Q: What does PBE0 give for shandite Co3Sn2S2?
A: The net magnetic moment is 0.43 μB per atom.
As measured, Co3Sn2S2 (R-3m) has a saturation moment per atom of 0.1243 μB (powder, magnetisation).

Q: What does rev-vdW-DF2 give for L12 Cu3Au?
A: The longitudinal speed of sound is 4.17 km/s, the transverse speed of sound is 1.97 km/s and the Debye temperature is 275 K.
In experiments on it, the Debye temperature is 284 K.

Task: estimate the r2SCAN+rVV10 result for rhombohedral LaAlO3 [R-3c].
Answer: bulk modulus 206 GPa
As measured, LaAlO3 (R-3c) has a bulk modulus of 190 GPa.

Task: estimate the r2SCAN0 result for epsilon-iron monosilicide [P213, #198].
Answer: isotropic shear modulus 115 GPa, isotropic Young's modulus 270 GPa and isotropic Poisson's ratio 0.179
When FeSi (P213) is measured, the shear modulus is 116.5 GPa (ultrasonic interferometry with synchrotron X-rays) and the Young's modulus is 310 GPa.

Task: estimate the DFT-PBE result for Ba2ZnV2O8 [P21/c].
Answer: formation energy -2.61 eV per atom

Task: estimate the vdW-DF-cx result for D024 ZrPd3 [P63/mmc].
Answer: lattice constant a 5.612 Å and lattice constant c 9.221 Å
In the lab, ZrPd3 (P63/mmc) shows a = 5.612, c = 9.235 Å (DO24).

Q: What does PET-OMAD, Reuss's bound at 300 K, on a structure that the potential relaxed and DFT didn't give for MAX-phase Ti2GeC?
A: The bulk modulus is 149 GPa.
As measured, it has a bulk modulus of 211 GPa (298 K, compression).

Q: What does r2SCAN+D3 give for Cs2Ba3(P2O7)2 [P212121, #19]?
A: The lattice constant a is 8.990 Å, the lattice constant b is 9.553 Å and the lattice constant c is 18.721 Å.
In experiments on it, a = 9.017, b = 9.606, c = 18.689 Å (296 K, diffraction, on the paper's own axes).

Q: What does HSEsol give for K2S [Fm-3m]?
A: The calculated band gap is 3.30 eV.

Q: What does r2SCAN+rVV10 give for Ti3GeC2 MAX phase?
A: The formation energy is -0.98 eV per atom.

Q: What does optB88-vdW give for Heusler Cu2NiSn?
A: The net magnetic moment is 0.00 μB per atom.

Q: What does AFQMC give for orthorhombic perovskite sodium magnesium trifluoride (at the r²SCAN equilibrium geometry) (remark: in a supercell of 20 atoms, carried to the infinite crystal by the RPA)?
A: The volume is 11.2 Å³ per atom.
As measured, NaMgF3 (Pnma) has a volume of 11.23 Å³/atom (225 K, diffraction).

Task: estimate the BLYP result for rock-salt potassium bromide [Fm-3m, #225].
Answer: bulk modulus 12 GPa
As measured, it has a bulk modulus of 14.8 GPa (rocksalt, 293 K).

Task: estimate the B3LYP result for ErVO4 [I41/amd].
Answer: isotropic shear modulus 56.1 GPa, isotropic Young's modulus 148 GPa, isotropic Poisson's ratio 0.322, elastic constant C11 250 GPa, elastic constant C12 47.8 GPa and elastic constant C13 88.5 GPa
In the lab, it shows a C11 of 256.6 GPa (Brillouin scattering), a C12 of 53 GPa (Brillouin scattering) and a C13 of 79 GPa (Brillouin scattering).

Task: estimate the HSEsol result for beta-AgI [P63mc].
Answer: elastic constant C33 44.8 GPa, elastic constant C44 5.2 GPa and elastic constant C66 6.1 GPa
When it is measured, the C33 is 35.4 GPa (β, single crystal, 298 K, constant electric field), the C44 is 3.73 GPa (β, single crystal, 298 K, constant electric field) and the C66 is 3.99 GPa (wurtzite, 298 K).

Task: estimate the DFT-PBEsol result for cubic perovskite barium metastannate.
Answer: elastic constant C33 284 GPa, elastic constant C44 94.7 GPa and elastic constant C66 94.7 GPa

Q: What does B3LYP give for columbite-type nickel(II) niobate?
A: The volume is 11.5 Å³ per atom.
Experimentally, it has a volume of 11.09 Å³/atom (diffraction).

Task: estimate the revTPSS result for CeNiC2 [Amm2, #38].
Answer: formation energy -0.26 eV per atom

Task: estimate the LAK result for monoclinic thallium gallium selenide.
Answer: volume 30.4 Å³ per atom
In experiments on it, the volume is 28.00 Å³/atom (diffraction).

Task: estimate the r2SCANh result for Na3As-type trisodium antimonide.
Answer: calculated band gap 1.34 eV
Experiment gives it a band gap of 1.1 eV (α).

Q: What does PBE0 give for Cs2HfF6 (caesium hexafluorohafnate) [P-3m1, #164] (remark: the highest polar mode's)?
A: The TO phonon at Γ is 465 cm⁻¹.

Task: estimate the vdW-DF3-opt2 result for langbeinite dithallium dicadmium sulfate.
Answer: volume 14.6 Å³ per atom
Experimentally, Tl2Cd2(SO4)3 (P213) has a volume of 14.69 Å³/atom (diffraction).

Task: estimate the DFT (r2SCAN) result for RbClO3 (rubidium chlorate) [R3m, #160] (remark: the highest polar mode's).
Answer: TO phonon at Γ 945 cm⁻¹

Q: What does r2SCANh give for cubic caesium silver bismuth chloride?
A: The lattice constant a is 10.812 Å.
Experimentally, it has a = 10.751 Å (single crystal, 293 K, single-crystal X-ray diffraction).